Simulation summary

According to r²SCAN+U+rVV10, rhombohedral CrCl₃ in R-3, No. 148 has a heat of formation of -1.43 eV atom⁻¹. In the lab, CrCl3 (phase not stated) shows a formation enthalpy of -556.5 kJ/mol, or -1.442 eV/atom (298 K).
At the r2SCAN level, BaPd₄B in Pnma, No. 62 shows a mass density of 9.12 g cm⁻³, an energy relative to competing phases of -62 meV atom⁻¹, a cohesive energy E_c of 4.63 eV atom⁻¹ and a D(E_F) of 0.22 per eV per atom.
At the r²SCAN+rVV10 level, Bi₄SiSe₇ in P-3m1, No. 164 shows a mass density of 7.11 g cm⁻³, an energy relative to competing phases of 112 meV atom⁻¹ and a cohesive energy E_c of 3.16 eV atom⁻¹.
At the HSE06 level, ZnTeO₄ in P2₁/c, No. 14 shows a computed E_g (direct) of 2.51 eV and a computed band-gap energy (incl. SOC) of 2.51 eV.
At the r2SCAN level, Ti2TcAl in Fm-3m shows a heat of formation of -0.52 eV atom⁻¹.
At the r2SCAN level, a (111)-oriented Nb₄Ni₂C surface in Fd-3m, No. 227 (remark: on the NbNi side of (111), with the saddle 0.79 eV below the gas) shows a DFT-r2SCAN reaction barrier for H₂O dissociation starting from the free molecule and clean surface of 0.00 eV.
According to r²SCAN+U, Li₃Ni₄SbO₈ in C2/m, No. 12 has a magnetic moment of 0.25 μB per atom.
At the r2SCAN level, a (112)-oriented ordered BeSn₀.₈₇₅Si₀.₁₂₅As₂ surface in I-4, No. 82 (remark: may be polar) shows a specific surface energy of 0.96 J/m2.
At the r²SCAN+rVV10 level, HfZr3N2 in Amm2 shows a magnetic moment of 0.00 μB per atom.
At the r²SCAN+rVV10 level, AgUBr6 in C2 (remark: the magnetic order is undecided) shows a max. atomic moment of 1.22 Bohr magnetons, a magnetization of 0.00 T and a ferromagnetic stabilization energy relative to the lowest competing magnetic order of 0.0 meV per magnetic atom.
According to GW (G0W0 from r²SCAN), KHoO₂ in R-3m, No. 166 (remark: 4f levels left out) has a computed electronic band gap of 6.42 eV.
At the r2SCAN level, CaAu₂O₄ in I4₁/a, No. 88 shows a heat of formation of -1.24 eV atom⁻¹.
According to r2SCAN, a (010)-oriented Nb₃Ni₃Ga₂ surface in Cmcm, No. 63 (no spin) has an E_vac − E_F of 4.67 eV.
At the r2SCAN level, Zr₅O₂ in C2/c, No. 15 shows an equilibrium crystal shape (ECS) elongation of 1.06, a degree of flatness of the equilibrium particle shape of 1.03, a Wulff area fraction of the main facet family of 23 %, a mean specific surface energy of the Wulff polyhedron of 1.816 J/m2, an energy of formation of a 5 nm nanocrystal of -1.468 eV atom⁻¹ and a sphericity (Wulff construction) of 0.95.
At the r2SCAN level, a (201)-oriented Ca₃IrZn₂ surface in Pnma, No. 62 shows a specific surface energy of 0.65 J/m2.
According to r²SCAN+rVV10, Cs₂AuBr₅ in I4mm, No. 107 has a bulk modulus K of 16 GPa.
At the HSE06 level, CsTeSe₃ in P2₁/c, No. 14 shows a computed E_g (direct) of 1.60 eV and a computed band-gap energy (incl. SOC) of 1.25 eV.
At the r2SCAN level, NaNbS₆ in Cc, No. 9 shows a mass density of 2.96 g cm⁻³, an energy relative to competing phases of -12 meV atom⁻¹ and a cohesive energy E_c of 3.91 eV atom⁻¹.
At the r2SCAN level, VCo₄Be₃ in Im-3m, No. 229 shows a mean specific surface energy of the Wulff polyhedron of 2.988 J/m2, a degree of flatness of the equilibrium particle shape of 1, an equilibrium crystal shape (ECS) elongation of 1, a sphericity (Wulff construction) of 0.96 and an energy of formation of a 5 nm nanocrystal of 0.030 eV atom⁻¹.
According to r2SCAN, rocksalt TaC in Fm-3m, No. 225 has a heat of formation of -0.69 eV atom⁻¹. In experiments on it, the formation enthalpy is -34.6 kcal/mol (298 K).
At the r2SCAN level, LaZrPt in P4/nmm, No. 129 shows a magnetic moment of 0.00 μB per atom.
According to r²SCAN+rVV10, against HSE06's band edges, interstitial Ge in PbS in Cmcm has a donor ionization energy of 0.19 eV and a min(E_T − E_V, E_C − E_T) for the deepest defect level of 0.73 eV.
According to r²SCAN+rVV10, In₁₅CrSe₁₆S₈ in Cm, No. 8 has a bulk modulus K of 18 GPa.
According to r²SCAN+rVV10, Bi₁₄CrO₂₄ in P1, No. 1 has a heat of formation of -1.42 eV atom⁻¹.
According to the study of a defect (r²SCAN, against HSE06's band edges), interstitial sodium (Naᵢ) in IrN₂ in P2₁/c, No. 14 has a defect formation enthalpy at mid-gap E_F under the growth conditions most favourable to the defect of 7.45 eV and a ΔE_f of the interstitial (E_F at mid-gap, μ of the pure element) of 6.94 eV.
According to r2SCAN, Li2SnTeO6 in P-31c has a volume per atom of 12.0 A^3/atom. Experiment gives Li2SnTeO6 (Pnn2) a volume of 10.89 Å³/atom (diffraction).
According to r²SCAN+rVV10, quasi-harmonic to first order, Bi₂In₄S₉ in P2₁/m, No. 11 has an average linear CTE at 300 K (r2SCAN) of 9.4 ppm/°C, a r²SCAN mean coefficient of linear thermal expansion (CLTE) between 300 and 1000 K of 9.8 ppm/°C, a r2SCAN-calculated mean Grüneisen constant at 300 K of 0.59 and a constant-volume thermal pressure coefficient at 300 K from the r2SCAN functional of 0.96 MPa/K.
At the HSE06 level, Rb₂ZnSnSe₄ in I-4, No. 82 shows a computed E_g (direct) of 2.30 eV and a computed band-gap energy (incl. SOC) of 2.26 eV.
According to r2SCAN, GdAlSi in I4₁md, No. 109 has a shear modulus μ of 62 GPa and a Young's modulus of 151 GPa.
At the HSE06 level, baryte (BaSO₄) shows a heat of formation of -2.35 eV atom⁻¹. Measurements on it find a formation enthalpy of -1473.2 kJ/mol (298 K).
According to r2SCAN, a (100)-oriented antiperovskite Mn₃ZnN surface has an E_ads(O) from r2SCAN of -0.99 eV, an E_ads(C) from r2SCAN of 2.23 eV and a r2SCAN adsorption energy of C relative to that of O of 3.22 eV.
At the PBEsol level, a nitrogen interstitial (Nᵢ) in θ-TaN in P-6m2, No. 187 shows a binding energy of an extra nitrogen atom to the host lattice of -4.14 eV, a lattice volume expansion due to a single nitrogen interstitial of 11.5 Å^3 and a change in total cell magnetisation on addition of one nitrogen atom of 0.00 Bohr magnetons.